Computed values

TaInB4 [#47] was studied in GGA-PBE, where its bulk modulus equals 197 GPa. Fe [#225] was studied in GGA-PBEsol (remark: doubtful), where its bulk modulus equals 317 GPa. Experimentally, Fe (Im-3m) has a bulk modulus of 168 GPa. TlGa2Sb3 [#119] was studied in PET-OMat-S (machine-learned potential), where its bulk modulus equals 38 GPa. Within MACE-MPA-0 (machine-learned potential), Co2Ni [P4/nmm] is found to have a bulk modulus of 209 GPa. Within GGA-PBEsol, NiRu2Zn [P4/mmm] is found to have a bulk modulus of 243 GPa. Within PET-OMAD-S+D3(BJ) (machine-learned potential), In3GaSe3S [P3m1] is found to have a bulk modulus of 36 GPa. ZrNbB4 [P6/mmm] was studied in PET-OMAD-S (machine-learned potential), where its bulk modulus equals 228 GPa. GeSi5 [#156] was studied in GGA-PBE, where its bulk modulus equals 84 GPa.